Computed values

According to r2SCAN+D3(BJ), WMo2VS8 in Imm2 (biaxial ε∥ = -1.2%, (010) plane) has a calculated band gap of 0.00 eV.

At the Stillinger-Weber (force field) level, CdHgSTe in P3m1 (biaxial ε∥ = -0.8%, (0001) plane) (remark: without LO-TO splitting) shows a highest zone-center phonon of 332 cm-1.

At the WC level, Pb2ZnO3 in C2/m (remark: doubtful) shows a hole mass (harmonic mean over directions) of 1.070 m_e.

According to DFT-PBE, In3AlO6 in R3 (biaxial ε∥ = +0.8%, (0001) plane) has a volume of 12.1 Å³/atom.

According to DFT-PBEsol, YSc2AlN4 in Pm has a volume of 13.4 Å³/atom.

At the PBE0@PBE level, a sheet of BiSb5Se3Te6 shows a calculated smallest direct gap of 1.747 eV.

At the DFT-PBEsol level, CdZn3S3Se in P3m1 shows a volume of 21.3 Å³/atom.

According to rSCAN, Fe2S3 in R-3c (remark: doubtful) has a density of states within about 0.2 eV of the Fermi level of 0.241 states/eV per atom.

At the DFT-r2SCAN level, CuMnO2 in P-1 (pressurized to 1.5 GPa) shows a lattice constant a of 2.869 Å, a lattice constant b of 3.104 Å, a lattice constant c of 5.877 Å, a density of 5.516 g/cm³, a mean distance to the nearest neighbour of 1.851 Å and a shortest distance from O to its first shell of neighbours of 1.829 Å. In experiments on CuMnO2 (crednerite, C2/m) at ambient pressure, the density is 5380 kg/m³. In experiments on CuMnO2 (P-1), a = 2.88 Å (2 K, neutron powder diffraction, on the paper's own axes).

According to DFT-PBE, LaFeB2 in P41 has a largest spin moment on one atom of 1.170 μB.

According to DFT-PBEsol, InGaAl2O6 in R3 (+3% strain applied along the [11-20] axis) (remark: doubtful) has a hole mass (harmonic mean over directions) of 1.652 m_e.

According to DFT-PBEsol, LiI in Fm-3m (remark: without LO-TO splitting) has a highest zone-center phonon of 159 cm-1. When LiI (Fm-3m) is measured, the highest zone-centre phonon is 144 cm⁻¹ (film, far-infrared transmission).

At the PET-OMat-S (machine-learned potential) level, In2B3Sb5 in R3m shows a volume of 24.1 Å³/atom.

At the DFT-PBE level, SnSi3O8 in C2 shows a lattice constant a of 7.332 Å, a lattice constant b of 7.302 Å, a lattice constant c of 7.342 Å, a density of 2.796 g/cm³, a mean distance to the nearest neighbour of 1.657 Å and a β of the conventional cell of 90.44 °.

According to DFT-PBEsol, Ca2CrO4 in I4/mmm has a density of states within about 0.2 eV of the Fermi level of 0.343 states/eV per atom, a spin polarisation near the Fermi level of 89.52 % and a largest spin moment on one atom of 1.675 μB.

According to DFT-r2SCAN, HfZr3O8 in C2/c (remark: doubtful: it includes the strain energy of another functional's geometry) has an energy relative to the P-4m2 order of -0.396 meV/atom.

At the PET-MAD-S 1.6 (machine-learned potential) level, GeSb2Te4 in I-4m2 shows a volume of 31.8 Å³/atom.

According to DFT-PBE, HgMg3S3Se in P3m1 has an electron effective mass of 0.15 m_e.

According to r2SCAN+D3(BJ), Sn5ZnO6 in Pmm2 has a volume of 17.1 Å³/atom.

At the DFT-PBE level, Pb2Sn4S3Se3 in P2/m (biaxial ε∥ = +0.8%, (001) plane) shows a volume of 27.7 Å³/atom.

According to r2SCAN+rVV10, VSnSe4 in P-3m1 has a volume of 23.4 Å³/atom.

At the revPBE+D3(BJ) level, PbSiAs2 in R3m shows a formation energy of 0.21 eV/atom.

At the MACE-MPA-0 (machine-learned potential) level, KLaZr2O6 in Amm2 shows a volume of 14.7 Å³/atom.

According to PET-OMat-S (machine-learned potential), Ni3Ag3Sn2 in Pm ((001) plane strained biaxially by +3%, remaining dimensions unchanged) has an energy relative to the unstrained cell of 17.63 meV/atom and a mean in-plane stress, positive in tension of 5.167 GPa.